Computed values

| formula | symmetry | system | functional | remark | calculated band gap [eV] | expt. |
|---|---|---|---|---|---|---|
| TaWMo4CuIr | Pmm2 | - | HISS | - | 0.0 | - |
| ordered PbS₀.₂₅Te₀.₇₅ | R3m | - | r2SCAN50 | - | 2.8 | - |
| LaYbH₂O₄ | Pm | (100) plane strained biaxially by -2.4%, remaining dimensions unchanged | DFT-PBEsol | 4f levels left out | 3.8 | - |
| Fe₂CoPd | P6̄m2 | in the Fe₂CoNi lattice | DFT (LDA) | - | 0.0 | - |
| Pt₅S₅O₃ | Cm | - | DFT-HSE06 | - | 0.9 | - |
| NbCo₂NiSi₅ | P3m1 | - | DFT-HSE06 | - | 0.0 | - |
| Cd5S2Se2Te | P1 | Cm order with 58% unlike pairs | DFT-HSE06 | - | 0.0 | - |
| ordered PbSe₀.₅S₀.₅ | P4/mmm | (001) biaxial strain, ε = +0.75% | DFT (LDA) | - | 0.0 | unstrained PbSe0.5S0.5 (alloy, Fm-3m): band gap 0.33 eV (300 K) |
| LiSeAsS | Cm | (100) biaxial strain, ε = -1% | DFT-HSE06 | - | 0.8 | - |
| RbZnP | P6̄m2 | - | DFT-HSE06 | - | 1.4 | - |
| ordered Cs₀.₅K₀.₂₅Rb₀.₂₅Mg₀.₅Cd₀.₅Sb | Fmm2 | +1.2% uniaxial strain parallel to [100] | DFT (LDA) | - | 0.2 | - |
| C6H2F4O2 | P21/c | - | DFT (LDA) | - | 3.2 | - |
| RuSn₂ | Fm3̄m | - | PBEsol+SOC | - | 0.0 | - |
| Na₂CaHfTe₄ | P2/m | (010) biaxial strain, ε = +1% | DFT-HSE06 | - | 0.9 | - |
| Bi₂Si₃O₉ | P6₃/m | (101̄0) plane strained biaxially by +1.5%, remaining dimensions unchanged | B3PW91 | - | 5.4 | - |
| W2MoS2Se2Te2 | P3m1 | -3% biaxial strain in the (0001) plane | rev-vdW-DF2 | - | 0.0 | - |
| Ge₂HCl₅ | P2₁/c | - | rVV10 | - | 3.2 | - |
| CsKCa2Bi2 | P4mm | - | DFT-PBEsol | - | 1.0 | - |
| FeMnS₃ | P2₁/m | - | DFT-r2SCAN | - | 0.0 | - |
| Mn₅B₆ | Cmmm | NSP calculation | DFT-HSE06 | - | 0.0 | - |
| ZrCo₃Ge₂Si₂ | Pm | - | DFT-HSE06 | - | 0.0 | - |
| C₆N₆S₃ | P2₁ | at p = 2 GPa | HSE06+D3 | - | 1.9 | - |
| Pb₄CdS₃Se₂ | R3m | - | DFT (LDA) | - | 0.4 | - |
| Ti₂Ag | Cmcm | - | DFT-HSE06 | - | 0.0 | - |